Computed values

- free-standing (101) slab of tetragonal (P42/nmc) ZrO$_{2}$ with 5 cation layers, (a, b, c) = (3.6, 3.6, 5.2) Å for indexing, 2:1 F-for-O exchange on both faces, 2 O replaced per face per 45 Å² cell: r2SCAN+rVV10 (remark: not checked against measurements) mean interplanar spacing of cation planes 1 and 2 over both film surfaces, indexed from each surface inwards 3.030 Å, mean interplanar spacing of cation planes 2 and 3 over both film surfaces, indexed from each surface inwards 2.988 Å
- the reaction cyclo[CCCH2CH2CHCHCHCH2]* → cyclo[CCCH2CHCHCHCHCH2]* + H* on Al/Ir-terminated IrAl(110): RPBE//rev-vdW-DF2 activation energy from the adsorbed reactant 0.81 eV
- gas-phase reaction Se(iPr)Cl → SeCl + iPr: a collision-limit estimate on ωB97M(2)//PBE0-D3(BJ) (remark: not checked against measurements) log10 of an upper bound on the high-pressure rate constant in s⁻¹ at 200 °C -9.7, log10 of an upper bound on the high-pressure rate constant in s⁻¹ at 300 °C -4.7, log10 of an upper bound on the high-pressure rate constant in s⁻¹ at 400 °C -1.2
- tetragonal (P42/nmc) HfO$_{2}$ co-doped with La on 6.25% and Al on 6.25% of the cation sites, with compensating vacancies on 3.12% of the O sites, zero external stress, random alloy modelled by one Hf$_{28}$La$_{2}$Al$_{2}$O$_{62}$ SQS: r2SCAN+rVV10 (remark: the tetragonal cell is distorted, and is tetragonal only on average) average effective coordination number of O 3.1, average bond length l$_{av}$ of O 2.104 Å
- bare Rh(111), Mo atom (bonded to 6 F, and to Rh of the surface) of intact adsorbed MoF6, coverage 1.01 per nm²: RPBE ΔSCF on r2SCAN+rVV10 geometries (remark: not checked against measurements; less sure for a transition metal in a compound) Mo 3d5/2 binding energy shift relative to Mo bonded to 6 F in gas-phase MoF$_{6}$, with the work function of the adsorbate-free surface added -7.29 eV
- gas-phase oxidative addition MoCp(CO)(NO) + CH3CH2I → Mo(C2H5)CpI(CO)(NO): PBE0-D3(BJ)//ωB97X-D3(BJ) (ωB97X-V for some structures) (remark: the same calculation in ωB97M-V missed its lab check on activation energies; backside and radical paths weren't searched) ΔH‡(298 K) relative to separated reactants on the singlet surface -6.5 kJ mol⁻¹
- TaSi2 (P6222), interstitial Ni: DFT (r2SCAN) (remark: not checked against measurements) E$_{sol}$(Ni) vs. bulk Ni 1.08 eV
- adsorbate-free Sc$_{2}$O$_{3}$(111) (bixbyite), reaction Sc* + CF3COOH(g) → Sc(CF3COO)* + H* (on O) at a top Sc atom (originally bonded to 5 O), 1.67 nm² surface cell: ωB97M-V//r2SCAN+rVV10 (remark: not checked against measurements; a state may be metastable) reaction energy of the ligand's uptake -2.74 eV
- Mo((CH3)3CN)2Cl adsorbed on Mo(110): r2SCAN+rVV10//rev-vdW-DF2 (remark: the same calculation in rev-vdW-DF2 missed its lab check; some starts fell apart, so it may be short-lived) E$_{f}$ [Mo(s)/CH$_{4}$(g)/NH$_{3}$(g)/HCl(g)/H$_{2}$(g) references] 2.22 eV
- Ti,C-codoped wurtzite Al$_{0.67}$Sc$_{0.33}$N with 4.17% of the cation sites occupied by Ti and 4.17% of the anion sites by C, zero external stress, random alloy modelled by one Al$_{30}$Sc$_{16}$Ti$_{2}$C$_{2}$N$_{46}$ SQS: r2SCAN+rVV10 cell volume normalized per cation site 23.19 Å3, c/a 1.512, ū (cell-averaged internal parameter) 0.3995
- the gas-phase reaction [Cd(OH)2]2 → 2 Cd(OH)2: ωB97M(2)//PBE0-D3(BJ) (remark: not checked against measurements; a structure keeps a stray imaginary mode) 298 K dissociation enthalpy 143.1 kJ mol⁻¹
- Ta$_{3}$N$_{5}$ (Cmcm), Na$_\text{i}$: r2SCAN with HSE06 band edges + a hydrogenic model with r2SCAN's band mass (remark: a lower state may be missing) transition level ε(+1/0) measured from the VBM 2.27 eV, donor ionization energy (+1/0) 0.00 eV
- ZrO$_{2}$ (polar orthorhombic, No. 29) doped with Ba and Ta on 3.12% and 6.25% of the cation sites respectively, at zero stress, single quasirandom Zr$_{29}$Ta$_{2}$BaO$_{64}$ supercell without domain walls, tensor axes: 1 long axis, 3 along P (P = 0 in fluorite): hybrid DFT (HSE06) (remark: not checked against measurements) C$_{11}$ 308 GPa, C$_{22}$ 378 GPa, C$_{33}$ 364 GPa, C$_{23}$ 126 GPa, C$_{13}$ 87 GPa, C$_{12}$ 121 GPa
- β-Si3N4(0001) with 6.0 Si-H and 6.0 NH per nm², recoil ejection of NH from the surface, recoil group: whole NH, direction: outward normal, N-Si bonds to surface: 2, depth of group's N below highest atom: 1.22 Å, cell: 1.50 nm², temperature: 0 K: RPBE on r2SCAN geometries (remark: not checked against measurements) unrelaxed binding energy of NH (cost of removal as a neutral unit, all atoms fixed) 6.70 eV
- gaseous InOCl, name: chlorooxoindium: ωB97M-V//ωB97X-D3(BJ) (remark: not checked against measurements; spin-contaminated) negative-ion vertical detachment energy 3.21 eV
- AlN, Va$_\text{Al}$-C$_\text{N}$ complex, minimum-energy configuration at every charge state: hybrid DFT (HSE06) (remark: the pair may not be bound; not checked against measurements) relaxation volume in charge state -3 with the Fermi level at the valence band maximum 9.7 Å3, trace of the relaxation volume tensor for q = -3, E$_{F}$ at the CBM -11.2 Å3, gradient of formation energy against tensile biaxial strain, (001) plane, charge -3, p-type limit (E$_{F}$ at VBM) -555 meV/%, strain derivative of the defect formation energy for uniaxial stress along [100] (tensile strain positive), charge state -3, E$_{F}$ at the VBM, minimum over defect orientations -229 meV/%, maximum strain derivative of the defect formation energy over orientations, uniaxial tension along [100], charge state -3, Fermi level at the VBM -181 meV/%
- NiAl (Pm-3m), (110) surface, unreconstructed: RPBE on rescaled PBEsol geometries (remark: not checked against measurements) E$_{vac}$ − E$_{F}$ 4.63 eV; vs experiment: work function = 4.81 eV (CsCl structure (B2), (110) face, photoemission low-energy cutoff)
- gaseous HfCpCl3, name: trichloro(cyclopentadienyl)hafnium: ωB97M-V without VV10//ωB97X-D3(BJ) (remark: not checked against measurements) mean static electronic polarizability ⟨α⟩ 19.1 Å3
- vapor-phase ligand metathesis of HfCl$_{4}$ with Al(CH$_{3}$)$_{3}$ giving Hf(CH$_{3}$)Cl$_{3}$ and Al(CH$_{3}$)$_{2}$Cl: ωB97X-D3(BJ) Hf–C internuclear separation for the new bond in the first-listed product 2.17 Å, Mayer bond index for the Hf-C bond formed in the first product 1.10, charge on Hf in the first product from Hirshfeld population analysis 0.68 e, r(Al–Cl) for the bond formed in the second product 2.11 Å, BO_Mayer(Al–Cl) of the new bond in product 2 1.14, Hirshfeld charge on Al in the second product 0.58 e
- gaseous RhMeCl, name: chloro(methyl)rhodium: ωB97M-V//ωB97X-D3(BJ) (remark: not checked against measurements) IP_vert 8.90 eV, IE_ad 8.78 eV, EA (vertical) 1.55 eV, adiabatic electron affinity 2.14 eV, negative-ion vertical detachment energy 2.74 eV
- monoclinic P21/c Hf$_{0.5}$Zr$_{0.5}$O$_{2}$ co-doped with Sc (12.5%) and Nb (12.5%) on the cation sublattice, zero external stress, random alloy modelled by one Hf$_{12}$Zr$_{12}$Sc$_{4}$Nb$_{4}$O$_{64}$ SQS: DFT (r2SCAN) orientationally averaged static dielectric constant, clamped cell 20.4, lowest principal static dielectric constant at constant strain 16.5, intermediate principal value of the clamped static dielectric tensor 21.3, highest principal static k value at fixed strain 23.3
- oxidative attack by H$_{2}$O$_{2}$ on the Ge–H bond of Ge(OH)$_{3}$-H in water, with 3 extra water molecules treated explicitly, 1 mol L⁻¹ etchant, oxidation via a multistep mechanism: PBE0-D3(BJ)/SMD//B3LYP-D4 (remark: this method missed its lab check) ΔG$_{RC}$ relative to isolated reactants (T = 25 °C) 16.7 kJ mol⁻¹, free energy of TS1 with respect to the isolated reactants at 25 °C (Ge–O formation with 2 H transfers) 71.8 kJ mol⁻¹, ΔG(separated reactants → intermediate adduct) at 25 °C 68.4 kJ mol⁻¹, G(TS2) − G(separated reactants) at 25 °C (TS2: H–O formation, Ge–H and O–O cleavage) 124.7 kJ mol⁻¹, ΔG$_{PC}$ relative to isolated reactants (T = 25 °C) -358.4 kJ mol⁻¹
- gas-phase reaction Ta(CH2Ph)Cl4 → TaCl4 + CH2Ph: a collision-limit estimate on PBE0-D3(BJ) (remark: not checked against measurements) log10 of an upper bound on the high-pressure rate constant in s⁻¹ at 200 °C -0.2, log10 of an upper bound on the high-pressure rate constant in s⁻¹ at 300 °C 3.3, log10 of an upper bound on the high-pressure rate constant in s⁻¹ at 400 °C 5.8
- InGaZnO$_{4}$ (P2/m), H$_\text{i}$-Va$_\text{Zn}$ complex, cation-ordered cell, M = 1 μB at charge 0, M = 0 μB at charge -1: HISS + one-dimensional multiphonon theory with HSE06 coupling (remark: one charge is never the lowest (negative U); such values missed their lab check badly, and real capture can be far faster) direct multiphonon electron capture cross-section at 300 K, charge state 0 2.6e-19 cm²
- organosilica glass (SiCOH) with Si:CH3 = 3:2 (model composition Si$_{27}$C$_{18}$O$_{45}$H$_{54}$), one CH4 molecule, guest in the most stable position of one cell, its centre 2.58 Å from the nearest atom of the empty glass, nearest guest–host pair H–H at 2.34 Å: r2SCAN+rVV10 (remark: not checked against measurements; the glass is a bond-switching model) energy of solution from the gas phase (negative if energetically favourable) -0.22 eV, ZPE term in the dissolution energy 0.06 eV
- the reaction Ru(PhEt)(chd)* → Ru(cyclo[C(CHCH3)CHCHCHCHCH])(chd)* + H* on Ru(10-11), PhEt: ethylbenzene, chd: 1,3-cyclohexadiene: RPBE//rev-vdW-DF2 activation energy from the adsorbed reactant 0.86 eV, apparent activation energy relative to the gas-phase reactant 0.81 eV
- a-InGaZnO (In:Ga:Zn = 1:3:2), mean spectrum of 8 random O atoms, pristine, quenched model 4, 1 eV broadening, energies calibrated against the measured ZnO peak: r2SCAN with half a core hole (remark: not checked against measurements; a learned potential made the glass) O K-edge XANES peak cross-section (only peak) 1.16 Mb
- bare TiN(100) vs. amorphous SiO$_{2}$ (4.1 OH nm⁻²), initial uptake of RuO4 after the inhibitor (dimethylamino)trimethylsilane (100 Pa; a layer with a one-molecule gap in each cell wherever it stays), P$_{prec}$ = 10 Pa: transition-state theory on rev-vdW-DF2//r2SCAN+rVV10 (no better than guessing on published processes) (remark: this method missed its lab check on sticking probabilities; first steps on ideal surfaces, not a film's selectivity; one patch of a glass that a learned potential made; the slab has a lower form; this approach missed its lab check on selectivity; uptake on SiO2 may be too high; uptake on TiN(100) may be too high) log10 of the uptake rate on TiN(100) over that on SiO$_{2}$ at 150 °C 14.9, log10 of the uptake rate on TiN(100) over that on SiO$_{2}$ at 250 °C 13.2
- gas-phase dissociative ionization e⁻ + BMe2(OMe) → BMe(OMe) + CH3⁺ + 2 e⁻: ωB97M-V//ωB97X-D3(BJ) (remark: not checked against measurements) thermodynamic threshold energy at 0 K 14.17 eV
- methylated amorphous SiO2 (a model of SiOCH), with 2.8 Si-CH3 and 1.4 OH per nm², H2 adsorbed on a full inhibitor layer of hexamethyldisilazane (bound by SiMe3(NHSiMe3) + H* → SiC3H9* + SiC3H11N; 0.7 per nm²), 1.45 nm² cell, gas at 10 Pa: transition-state theory on r2SCAN+rVV10 (remark: this method missed its lab check on layers' densities and losses; one patch of a glass that a learned potential made; the slab may have a lower form) log10 of the fractional coverage of physisorbed or chemisorbed intact molecules in equilibrium with the gas at 250 °C, not counting reactions -7.8
- mono-H-terminated Si(100)-(2×1) (one H bonded to each dimer atom), etch step (*Si)2(*SiH)SiF + HF(g) → (*Si)(*SiH)SiF2 + *SiH (HF breaking the Si-Si back bond), 1.18 nm² surface cell: transition-state theory on RPBE//r2SCAN+rVV10 (remark: r2SCAN+rVV10 missed its lab check on barriers) log10 of the rate per empty site in s⁻¹ for gas-phase reactant at 1 Torr crossing the barrier at 25 °C -21.3, log10 of the rate per empty site in s⁻¹ for gas-phase reactant at 1 Torr crossing the barrier at 250 °C -10.9, log10 of the rate per empty site in s⁻¹ for gas-phase reactant at 1 Torr crossing the barrier at 600 °C -5.2
- C49 HfGe$_{2}$, geometry optimized at the r²SCAN level, axis convention c < a < b: LAK mean Fermi velocity v$_{F}$ 6.99 ×10⁵ m/s